First-principles data

According to r²SCAN, Sn-site Rh (Rh_Sn) in ζ′-Au5Sn (12.5% Rh) has a density of states within about 0.4 eV of the Fermi level of 0.328 states/eV per atom.
At the r²SCAN level, B-site P (P_B) in W2B (space group I4/mcm) (1 in 8) shows a density of states within about 0.4 eV of the Fermi level of 0.518 states/eV per atom.
According to GGA-PBEsol, Ca-site La (La_Ca) in CaCuF5 (space group P-1) (1 in 4) (remark: not the ground state) has a density of states within about 0.4 eV of the Fermi level of 0.248 states/eV per atom, a spin polarisation near the Fermi level of 24.08 % and a largest spin moment on one atom of 1.006 μB.
At the HSE level, Cd substituting for Al in Nb4AlC3 (space group P63/mmc) (16.7% Cd) shows a density of states within about 0.4 eV of the Fermi level of 0.214 states/eV per atom.
At the HSE level, neutral Ge on the Ni site (Ge_Ni) in Pt2Ni2GeSi (space group P4mm) (24-atom cell) shows a density of states within about 0.4 eV of the Fermi level of 0.302 states/eV per atom.
At the r²SCAN level, Ag6Cu (space group R-3m) shows a density of states within about 0.4 eV of the Fermi level of 0.252 states/eV per atom.
According to GGA-PBEsol, Re substituting for W in WFe2Ni (space group I-4m2) (1 in 8) has a density of states within about 0.4 eV of the Fermi level of 0.912 states/eV per atom, a spin polarisation near the Fermi level of -8.05 %, a net spin moment of the cell of 20.86 μB and a largest spin moment on one atom of 1.817 μB.
According to GGA-PBEsol, L10 CoPt (space group P4/mmm) has a density of states within about 0.4 eV of the Fermi level of 1.158 states/eV per atom, a spin polarisation near the Fermi level of -55.23 % and a largest spin moment on one atom of 1.880 μB. Measurements on it find an ordered moment of 1.7 μB (for Co, on a powder).
At the r²SCAN level, Bi-site S (S_Bi) (4-fold site) in IrBi3O7 (space group Cmcm) (1 in 12) (remark: doubtful: the cell's symmetry or starting geometry may have kept it from a lower structure) shows a density of states within about 0.4 eV of the Fermi level of 0.366 states/eV per atom.
At the r²SCAN level, Cu substituting for Pt in L12 Pt3In (space group Pm-3m) (1 in 24) shows a density of states within about 0.4 eV of the Fermi level of 0.633 states/eV per atom.
According to HSE, Ge-site Si (Si_Ge) in V6SnGe (space group Pm-3) (1 in 4) has a density of states within about 0.4 eV of the Fermi level of 0.872 states/eV per atom.
At the HSE level, In-site Sn (Sn_In) in inverse perovskite Sc3InN (1 in 7) shows a density of states within about 0.4 eV of the Fermi level of 0.405 states/eV per atom.
According to AM05, Ba4Sr4Ca5 (space group I4/m) has a density of states within about 0.4 eV of the Fermi level of 1.519 states/eV per atom.
According to r²SCAN+SOC, a neutral Hf vacancy defect (Vac_Hf) (site 2 of 2) in Hf2AsP (space group R3m) (52-atom cell) has a density of states within about 0.4 eV of the Fermi level of 0.238 states/eV per atom.
According to DFT-LDA, neutral vanadium on the Mo site in a sheet of MoVS4 (36-atom cell) has a density of states within about 0.4 eV of the Fermi level of 0.557 states/eV per atom.
At the GGA-PBEsol level, Cd substituting for Ag (9-fold site) in MgAgSb (space group I-4c2) (1 in 8) shows a density of states within about 0.4 eV of the Fermi level of 0.212 states/eV per atom.
According to HSE12s, a neutral Te vacancy defect (Vac_Te) (site 1 of 3) in PdTa2Te6 (space group C2/m) (27-atom cell) has a density of states within about 0.4 eV of the Fermi level of 0.326 states/eV per atom.
According to HSE12s, a neutral Mo-on-Ta antisite (site 4 of 5) in Ta7Mo (space group Pmmm) (32-atom cell) has a density of states within about 0.4 eV of the Fermi level of 0.934 states/eV per atom.
According to r²SCAN+rVV10, a neutral Ti-on-W antisite in TiW2NbSe8 (space group P-6m2) (36-atom cell) has a density of states within about 0.4 eV of the Fermi level of 0.446 states/eV per atom.
At the SOGGA11 level, Co4Pt5Ni4 (space group P-1) shows a density of states within about 0.4 eV of the Fermi level of 1.291 states/eV per atom, a spin polarisation near the Fermi level of -51.87 % and a largest spin moment on one atom of 1.801 μB.
According to DFT-LDA, Y3CuAl3 (space group P-1) has a density of states within about 0.4 eV of the Fermi level of 0.886 states/eV per atom.
At the MS-PBEl level, a neutral Mo vacancy defect (Vac_Mo) in MoSi3C4 (space group Pmm2) (32-atom cell) shows a density of states within about 0.4 eV of the Fermi level of 0.268 states/eV per atom.
According to HSE, MnFeB8 (space group P2/m) has a density of states within about 0.4 eV of the Fermi level of 0.113 states/eV per atom, a spin polarisation near the Fermi level of -27.46 %, a shear modulus (Hill average) of 255.6 GPa, a Young's modulus (Hill average) of 593.5 GPa, a highest zone-centre vibration of the computed cell of 983.7 cm⁻¹ and a largest spin moment on one atom of 0.858 μB.
According to GGA-PBEsol, a neutral Zn vacancy (site 3 of 3) in Y2AgZn4Al3 (space group P-4m2) (30-atom cell) has a density of states within about 0.4 eV of the Fermi level of 0.472 states/eV per atom.